Calculations on the (110) surface of HfSnS4 in Imma (5.1 Å film) with PBE0@PBE yield a VBM depth below vacuum of 7.04 eV.
With DFT (r2SCAN), we obtain for a sheet of Ga6Te4SeS (remark: doubtful) a VBM depth below vacuum of 5.50 eV.
With hybrid DFT (HSE06), we obtain for the (100) surface of SrZrO3 in Pnma (5.9 Å film) a VBM depth below vacuum of 6.04 eV.
Calculations on the (001) facet of cassiterite (O2Sn) (d_slab = 6.4 Å) with revPBE yield a VBM depth below vacuum of 6.50 eV. In experiments on O2Sn (P42/mnm), the ionisation energy is 8.6 eV.
Calculations on an ultrathin sheet of AgNO2 in Imm2 (2 ML) with DFT-LDA yield a VBM depth below vacuum of 6.61 eV.
With PBEsol+D3(BJ), we obtain for the (11-20) surface of HgGeNAs in P3m1 (7.7 Å film) a VBM depth below vacuum of 5.24 eV.
With revPBE, we obtain for ordered Si0.5Ge0.5 (100) in Pmma (film thickness: 4.0 Å, termination: H) a VBM depth below vacuum of 4.98 eV.
With PBE0@PBE, we obtain for the (101) surface of Ca4SiGe in P4/mmm (16.4 Å film) a VBM depth below vacuum of 3.41 eV.
With HSE06@PBE, we obtain for AlAsInP (11-20) in P3m1 (d_slab = 6.2 Å) a VBM depth below vacuum of 5.79 eV.
With DFT (PBE), we obtain for GaInS3 (11-20) in R3c (d_slab = 9.5 Å) a VBM depth below vacuum of 6.33 eV.
Calculations on Mg5O6Zn (100) in C2/m (d_slab = 12.8 Å) with DFT-LDA yield a VBM depth below vacuum of 5.33 eV.
With rev-vdW-DF2, we obtain for an ultrathin sheet of MoSTe3W in Pmc2_1 (2 ML) (remark: doubtful) a VBM depth below vacuum of 4.46 eV.
With DFT (PBE), we obtain for a (010) thin film of InN3ScY (with a thickness of about 7 Å, orientation given in the ordered crystal's own axes) a VBM depth below vacuum of 3.89 eV.
With DFT (PBEsol), we obtain for AsIr2S2Sb (001) in P2_1 (d_slab = 17.7 Å) a VBM depth below vacuum of 5.01 eV.
Calculations on a sheet of W2S3Se in Cm (2 layers) with DFT (PBEsol) (remark: doubtful) yield a VBM depth below vacuum of 5.42 eV.
With DFT-LDA, we obtain for Bi_{Sc}× in a sheet of BiGeScTe4 (supercell of 28 atoms) (remark: doubtful) a VBM depth below vacuum of 5.88 eV.
With rev-vdW-DF2, we obtain for an ultrathin sheet of MoS5SeW2 in Cm (2 ML) (remark: doubtful) a VBM depth below vacuum of 5.57 eV.
Calculations on an ultrathin sheet of SSb4Se2Te3 with DFT (r2SCAN) (remark: doubtful) yield a VBM depth below vacuum of 5.36 eV.
With rSCAN, we obtain for an ultrathin sheet of rhombohedral S2W (3 ML) (remark: doubtful) a VBM depth below vacuum of 5.25 eV. As measured, S2W (R3m) has an ionisation energy of 5.74 eV (film, 1 layer).
With hybrid DFT (HSE06), we obtain for anatase O2Ti (110) in I4_1/amd (d_slab = 9.3 Å) a VBM depth below vacuum of 7.71 eV. Measurements on O2Ti (anatase, I41/amd) find an ionisation energy of 7.3 eV (valence band maximum relative to vacuum).
With DFT (PBE), we obtain for the (11-20) surface of GeSi3 in P3m1 (3.8 Å film, hydrogen-capped) a VBM depth below vacuum of 5.56 eV.
Calculations on an ultrathin sheet of CdI2-type HfSe2 (3 ML) with HSE06@PBE yield a VBM depth below vacuum of 5.87 eV.
With r2SCAN+D3(BJ), we obtain for a (001) thin film of CuInNa2P2 (thickness ≈ 7 Å, Li substituted for the outermost Na) a VBM depth below vacuum of 3.52 eV.
With DFT (PBEsol), we obtain for ordered Mg0.5Zn0.5Se (11-20) in R3m (d_slab = 8.2 Å) a VBM depth below vacuum of 5.99 eV.